Computed values

barium cuprate (BaCuO2) [Cmcm, #63] / DFT-r2SCAN (remark: without LO-TO splitting) / top zone-centre optical mode 570 1/cm
10H-ZnS [P63mc], -1.6% biaxial strain in the (0001) plane / DFT-r2SCAN (remark: without LO-TO splitting) / top zone-centre optical mode 350 1/cm; vs experiment: unstrained ZnS (F-43m): highest zone-centre phonon 277.5 cm⁻¹ (16 K, Raman scattering)
zinc gallium indium oxide (Zn2Ga3InO8) [R-3m, #166] / DFT-r2SCAN (remark: without LO-TO splitting) / top zone-centre optical mode 675 1/cm
HgZn4STe4 [R3m], +0.5% uniaxial strain along [1-100] / DFT-PBEsol (remark: without LO-TO splitting) / top zone-centre optical mode 301 1/cm
Sr2CAs2ClBr [Cm, #8] / DFT-r2SCAN (remark: without LO-TO splitting) / top zone-centre optical mode 1119 1/cm
In3TeIS [P3m1, #156] / SevenNet-l3i5 (machine-learned potential) (remark: without LO-TO splitting) / top zone-centre optical mode 155 1/cm
titanium hafnium molybdenum carbide (TiHfMoC3) [Imm2, #44] / PET-OMAD-S (machine-learned potential) (remark: without LO-TO splitting) / top zone-centre optical mode 671 1/cm
hexagonal WSi2 [P6222], +0.8% uniaxial strain along [11-20] / DFT-PBEsol (remark: without LO-TO splitting) / top zone-centre optical mode 421 1/cm; vs experiment: WSi2 (I4/mmm): highest zone-centre phonon 450 cm⁻¹ (film, Raman scattering)
Ni3Sn intermetallic [I4/mmm, #139], under biaxial strain of -3% in the (110) plane / WC (remark: without LO-TO splitting) / top zone-centre optical mode 265 1/cm
HgZn4Se2Te3 [R3m], +2.4% uniaxial strain along [11-20], other dimensions held / DFT-r2SCAN (remark: without LO-TO splitting) / top zone-centre optical mode 214 1/cm
barium aluminum indium germanide (BaAlIn2Ge) [Imm2, #44] / PET-OMat-S (machine-learned potential) (remark: without LO-TO splitting) / top zone-centre optical mode 194 1/cm
Sr4Au2AsP [P2/m, #10] / DFT-PBEsol (remark: without LO-TO splitting) / top zone-centre optical mode 222 1/cm
SrCaNBr [P63mc, #186] / DFT-PBEsol (remark: without LO-TO splitting) / top zone-centre optical mode 465 1/cm
Zr4CN [Cmmm] / DFT-HSE06 (remark: without LO-TO splitting) / top zone-centre optical mode 613 1/cm
IrPdCuGa intermetallic [F-43m, #216], under biaxial strain of -2% in the (001) plane / SOGGA (remark: without LO-TO splitting) / top zone-centre optical mode 234 1/cm
Ga5PSb4 [R3m, #160] / PET-OMat-S (machine-learned potential) (remark: without LO-TO splitting) / top zone-centre optical mode 325 1/cm